Calculated properties

| Crystal | Symmetry | System | Method | Remark | Result | experiment |
|---|---|---|---|---|---|---|
| ScGe2SbTe5 | P3m1 | +2% biaxial strain in the (0001) plane | HSEsol | - | calculated E_gap 0.60 eV | - |
| Fe2CoPtNi8 | Amm2 | - | PBEsol | - | volume per atom 11.0 A^3/atom | - |
| AgPd2AuIn2 | P3m1 | -0.8% biaxial strain in the (11-20) plane | PBEsol | - | calculated E_gap 0.00 eV | - |
| Sn4S5Se3 | Cm | Cm order with 46% unlike pairs | PBE+D3(BJ) | - | ΔE relative to the Cm ordered structure (33% unlike pairs) -4.025 meV/atom | - |
| ScCu2InO4 | C2/m | - | r²SCAN | doubtful | harmonic mean of the directional hole effective masses 3.559 m_0 | - |
| Ge3Si3N8 | P-6 | -3% biaxial strain in the (0001) plane, other dimensions held | PBEsol | - | energy relative to the unstrained structure 34.03 meV/atom; ⟨σ∥⟩ (tension positive) -16.28 GPa | - |
| Mg2SnSiO6 | R3 | +3% biaxial strain in the (0001) plane | PBEsol+D3(BJ) | - | energy relative to the unstrained structure 23.54 meV/atom; ⟨σ∥⟩ (tension positive) 12.43 GPa | - |
| 3R-NbS2 | R3m | - | PBE+D3(BJ) | - | E_f -1.16 eV per atom | NbS2 (phase not stated): formation enthalpy = -356 kJ/mol (298.15 K) |
| zinc telluride (ZnTe) | F-43m | -1.5% biaxial strain in the (001) plane | PBE+D3 | - | calculated E_gap 1.29 eV | unstrained ZnTe (F-43m): band gap = 2.26 eV (bulk) |
| ruthenium arsenide (RuAs) | Pnma | - | r²SCAN | - | lattice parameter a 5.700 Å; unit-cell edge length b 3.372 Å; cell length c 6.335 Å; density 9.602 g/cm³; mean nearest-neighbour distance 2.453 Å; shortest As–X distance (X in the first shell) 2.453 Å | a = 5.724, b = 3.328, c = 6.323 Å (orthorhombic Pnma, metallic phase, single crystal, 293 K, Pnma setting, single-crystal X-ray diffraction, on the paper's own axes) |
| cubic perovskite rubidium cadmium fluoride | - | - | r2SCAN+D4 | without LO-TO splitting | maximum zone-center phonon frequency (no LO-TO splitting) 429 cm-1 | - |
| La2FeScO6 | P4/mmm | - | vdW-DF-C09 | - | net magnetic moment μ 0.24 μB per atom | - |